* 1T''-NbTe2, (010) facet, slab thickness = 3.6 Å: rev-vdW-DF2 N(E) within ~0.2 eV of EF 0.893 states/eV per atom
* bromargyrite (AgBr): SevenNet-0 (machine-learned potential) average volume per atom 25.1 A^3/atom; vs experimental value: volume 24.04 Å³/atom (diffraction)
* MgZnO2 (space group P4/mmm, no. 123), neutral O vacancy defect (Vac_O) (next to 4 Mg and 2 Zn), supercell of 32 atoms: DFT-PBEsol average outward displacement of the defect's nearest neighbors -0.025 angstrom, maximum host-atom displacement 0.206 angstrom
* alpha-MoO3 (space group Pnma), sheet, 1 layer: HSE06@PBE calculated lowest direct bandgap 4.150 eV; vs experimental value: MoO3 (orthorhombic alpha-MoO3, Pnma): smallest direct gap 3.2 eV (nanostructure, diffuse reflectance spectroscopy)